Calculated properties

When ZnTe (sheared by +4.5% between the [001] and [110] axes) is calculated with r²SCAN, the average nearest-neighbor distance is 2.628 Å, the shortest Zn–X distance (X in the first shell) is 2.628 Å and the maximum distance from Zn to its first-shell neighbors is 2.667 Å.

We ran BLYP on BaYB2O6 (R-3, no. 148) (remark: doubtful: the average over energy may be far from the value at the Fermi level itself, and can even change the other way) and found that its electronic DOS in a window of about ±0.2 eV centered on the Fermi energy is 0.904 states/eV per atom.

We ran SevenNet-l3i5+D3(BJ) (machine-learned potential) on ScAl2CNO (R-3m, no. 166) and found that its C44 is 116.2 GPa, its polycrystalline Poisson's ratio ν (Hill average) is 0.239, its isotropic aggregate VP is 9.668 km/s, its transverse wave speed cT in a polycrystalline solid is 5.659 km/s and its θD from elastic constants is 839.3 K.

We ran GGA-PBEsol on MgBe2P2 (P-3m1, no. 164) and found that its computed Eg is 0.56 eV.

When Ga2AlAsSb2 (P3m1, no. 156) is calculated with DFT-LDA, the lowest zone-centre optic mode frequency (negative when imaginary) is 45.00 1/cm.

We ran PET-MAD-S 1.6+D3(BJ) (machine-learned potential) on InPCl6 (P312, no. 149) (remark: without LO-TO splitting) and found that its highest-frequency Γ mode without LO–TO splitting is 342 1/cm.

When Hf3NbC2N2 (Pmm2, no. 25) is calculated with GGA-PBEsol, the bulk resistivity at room temperature is 16.7 μΩ-cm.

When CsRb3Sb2F10 (Amm2) is calculated with r²SCAN, the electron effective mass is 1.15 m_0.

We ran DD-r2SCANH on CsPdBr3 (C2/m, no. 12) and found that its computed Eg is 4.10 eV.

When Cd3InGa2P3Se3 (Cm, no. 8) is calculated with HSE, the maximum zone-centre vibrational frequency of the computational cell is 348.9 1/cm and the mixing energy relative to CdInPSe and CdGaPSe in the R3m structure is -2.278 meV per atom.

When ramsdellite TiO2 (Pnma) (at 5 GPa) is calculated with HSE, the lowest zone-centre optic mode frequency (negative when imaginary) is 73.45 1/cm.

We ran r²SCAN on ScPdPtZn (F-43m, no. 216) and found that its ρ is 10.84 g/cm³, its average nearest-neighbor distance is 2.736 Å, its a-axis length is 6.319 Å and its mean bond length between the Pd site and its 8 nearest neighbours is 2.736 Å.

We ran r2SCAN+SOC on MgO (P63mc) (on the lattice of ZnO) and found that its computed minimum direct band gap is 4.360 eV. Measurements on unstrained MgO (Fm-3m) find a band gap of 7.7 eV (direct, optical).

When Mn3HgTe4 (P1, no. 1) (uniaxial [010] strain of -1.5%) is calculated with PBEsol+DMFT, the largest lasting magnetic moment of any d shell in the paramagnetic regime is 4.806 μB and the instantaneous d-shell moment (maximum over sites) is 4.827 μB.

We ran r2SCAN+D3(BJ) on BiSbTe5 (Cm) (-2% uniaxial strain along [010]) (remark: without LO-TO splitting) and found that its highest-frequency Γ mode without LO–TO splitting is 181 1/cm.

When LiAgSO4 (I-4, no. 82) is calculated with r2SCAN+D3(BJ) (remark: doubtful), the direction-averaged hole mass mh (harmonic mean) is 8.066 m_0.

When NaAlSe2 (C2/c, no. 15) (+1.6% (001) biaxial strain) is calculated with r²SCAN, the computed minimum direct band gap is 3.295 eV.

When TaCu2In (Fm-3m) is calculated with HSE, the computed Eg is 0.00 eV.

We ran r²SCAN on GaAlB2N4 (Cm, no. 8) (-2.4% (100) biaxial strain) and found that its computed minimum direct band gap is 4.556 eV.

We ran DFT-LDA on Pb5SiC2 (R3m, no. 160) and found that its electronic DOS in a window of about ±0.2 eV centered on the Fermi energy is 0.229 states/eV per atom.

When RuPt (P4/mmm, no. 123) is calculated with GGA-PBEsol, the K0 is 320 GPa.

When MoAu5 (Cmmm, no. 65) is calculated with r²SCAN (remark: not the ground state), the atomic volume is 17.6 Å^3/atom.

We ran GGA-PBEsol on α-cristobalite SiO2 (remark: without LO-TO splitting) and found that its highest-frequency Γ mode without LO–TO splitting is 1178 1/cm. Experimentally, it has a highest zone-centre phonon of 1196 cm⁻¹ (powder, infrared spectroscopy).

We ran WC on In2BiSb (P-4m2, no. 115) and found that its mixing energy relative to InSb and InBi in the F-43m structure is 4.820 meV per atom.

We ran GFN1-xTB (tight binding) on B2NP (P3m1) (+3% biaxial strain in the (10-10) plane, other dimensions held) and found that its computed minimum direct band gap is 0.533 eV.

When Ti3ZnB4 (Pmmm, no. 47) is calculated with r²SCAN, the formation energy is -0.90 eV atom⁻¹.

We ran Stillinger-Weber (force field) on Zn3HgSe4 (Cm, no. 8) and found that its transverse wave speed cT in a polycrystalline solid is 2.104 km/s and its θD from elastic constants is 243.2 K.

When Po3SeS5 (P1, no. 1) is calculated with optB86b-vdW, the electron effective mass is 0.30 m_0.

When Ag2ZnSiO4 (Pc) (-1% uniaxial strain along [001]) is calculated with HSE, the computed Eg is 2.23 eV.

We ran rSCAN on Mo2Sn3Si (Fmm2, no. 42) and found that its electronic DOS in a window of about ±0.2 eV centered on the Fermi energy is 0.383 states/eV per atom.

When Rb3KN4F2 (Cm) is calculated with AM05 (remark: doubtful: it includes the strain energy of another functional's geometry), the mixing energy relative to K2N2F and Rb2N2F in the C2/m structure is 2.957 meV per atom.

When CaMg2Sb2 (P-3m1, no. 164) (+3% (0001) biaxial strain) is calculated with GGA-PBEsol, the a-axis length is 4.782 Å, the lattice parameter c is 7.314 Å, the ρ is 3.808 g/cm³, the average nearest-neighbor distance is 2.974 Å, the shortest Sb–X distance (X in the first shell) is 2.899 Å and the maximum distance from Sb to its first-shell neighbors is 3.274 Å. Experimentally, unstrained CaMg2Sb2 (Al2CaSi2 type, P-3m1) has a density of 3.95 g/cm³ (direct density measurement). Experimentally, unstrained CaMg2Sb2 (P-3m1) has a = 4.649, c = 7.561 Å (polycrystal, powder X-ray diffraction).